Calculated properties

Crystal  Symmetry  System  Functional  Remark  Result  observed
rhombohedral Au8SF6  R-3  -  PBEsol  -  formation energy per atom -0.37 eV per atom  -
MgLaYAl  P-43m  -  optB88-vdW  -  volume per atom 27.0 Å^3/atom  -
Hg3Zn2Te5  R-3m  -  PBEsol  doubtful: the k-mesh, or the interpolation on it, may be too coarse  density of states within about 0.2 eV of the Fermi energy 0.534 states/eV per atom  -
monoclinic Se  C2/c  -  SOGGA  -  CBM effective mass 0.23 m_0  -
monoclinic Mg3Y2LuN3O3  C2/m  at the lattice parameters of Mg3LuSc2N3O3  HSE06  -  calculated Eg (direct) 1.734 eV; harmonic mean of the directional hole effective masses 0.312 m_0  -
cubic Pd3In  Fm-3m  -  optB86b-vdW  -  calculated bandgap 0.00 eV  -
monoclinic La2YScO6  P21/c  -0.8% biaxial strain parallel to (001)  HSE06  -  calculated bandgap 6.18 eV  -
CoPtCu5  R3m  -  EAM (force field)  -  elastic stiffness constant C44 40.01 GPa; Poisson's ratio νH in the Hill approximation 0.350; polycrystalline P-wave velocity 4.194 km s⁻¹; polycrystalline transverse sound velocity 2.013 km s⁻¹; ΘD (elastic) 294.1 K  -
orthorhombic Au7AgPdSn3  Imm2  -  optPBE-vdW  doubtful: it includes the strain energy of another functional's geometry  formation energy per atom -0.08 eV per atom  -
tetragonal Y2Sb  P4/nmm  -  PET-MAD-S 1.6 (machine-learned potential)  -  bulk modulus K 59 GPa  -
tetragonal K2MgBr2Cl2  I4/mmm  -  PBEsol  -  ΘD (elastic) 212.9 K  -
monoclinic Rh3ReAs4  Pm  -  HSE06  -  calculated bandgap 0.00 eV  -
hexagonal La2O3  P-3m1  +2% uniaxial strain along [11-20], other dimensions held  WC  doubtful  CBM effective mass 1.32 m_0  -
orthorhombic CaZrO3  Pnma  at a pressure of 4 GPa  evGW0@r2SCAN  -  calculated Eg (direct) 6.140 eV  -
tetragonal Pb2HgSeTe2  I4/mmm  -  SevenNet-l3i5 (machine-learned potential)  -  formation energy per atom -0.31 eV per atom  -
high tridymite (SiO2)  -  -  HSE06  -  volume per atom 16.9 Å^3/atom  volume = 15.23 Å³/atom (diffraction)
rhombohedral Co2Ag2Cu3  R3m  at a pressure of 9 GPa  TM  -  calculated bandgap 0.00 eV  -
SrCu4Sn2  I4/mcm  +1.2% biaxial strain in the (001) plane  HSE12s  -  volume per atom 19.4 Å^3/atom  -
Xe  P63/mmc  -  evGW0@PBEsol  -  calculated bandgap 9.89 eV  Xe (solid): band gap = 9.3 eV (at normal density)
tetragonal Fe4CoMn3  P4/mmm  -  PBEsol  doubtful  total magnetic moment per atom 0.36 μB/atom  -
orthorhombic ordered In0.2Ga0.8P0.4As0.6  Imm2  -4.5% biaxial strain parallel to (001)  r2SCAN  -  harmonic mean of the directional hole effective masses 0.172 m_0; E(ε) − E(0) 39.33 meV per atom; average in-plane stress (tensile positive) -6.431 GPa  -
Cs2Ba2STe2  C2/m  on the lattice of Cs2Pb2STe2  WC  -  calculated Eg (direct) 2.318 eV  -
trigonal ordered Cd0.75Hg0.25Se0.25Te0.75  P3m1  -  PET-OMat-S (machine-learned potential)  -  lowest Γ-point phonon frequency excluding acoustic modes (imaginary reported as negative) 20.73 cm^-1  -
hexagonal KCdGeO3F  P-6m2  at the lattice parameters of KSrGeO3F  HSE06@PBE  -  calculated bandgap 2.15 eV  -
rhombohedral Ca2Ni3Ga  R-3m  -  r2SCAN+rVV10  -  formation energy per atom -0.27 eV per atom  -
α-CO  P213  -3.6% uniaxial strain along [001]  GAM  -  photon energy at which the absorption coefficient reaches 10 μm⁻¹ 6.022 eV; reflectivity R(λ = 589 nm) 2.973 %; real part of the complex refractive index at 589 nm 1.417; imaginary refractive index (589 nm) 0.000; real part of the complex refractive index at 193 nm 1.615; imaginary refractive index (193 nm) 0.450  CO (P213): refractive index = 1.3 (film, at 632.8 nm, 20 K, laser interferometry)
hexagonal Ce5Zn3  P63/mcm  at the lattice parameters of La5Zn3  PBEsol+SOC  -  largest local spin magnetic moment μ_spin 0.878 Bohr magnetons; magnitude of the largest atomic orbital magnetic moment 0.741 Bohr magnetons  -
monoclinic W3AgO8  C2/m  -  MACE-MPA-0 (machine-learned potential)  -  lowest Γ-point phonon frequency excluding acoustic modes (imaginary reported as negative) 23.26 cm^-1  -
rhombohedral KN3  R-3m  -  rSCAN  -  harmonic mean of the directional hole effective masses 2.249 m_0  -
rhombohedral RbNa2Au3BiSb  R3m  -  LDA  -  volume per atom 25.1 Å^3/atom  -
tetragonal NbW6Al  P4/mmm  -  HSE06  -  density of states within about 0.2 eV of the Fermi energy 0.538 states/eV per atom  -
cubic RhTi7  Fm-3m  -  vdW-DF2  doubtful: it includes the strain energy of another functional's geometry  formation energy per atom -0.07 eV per atom  -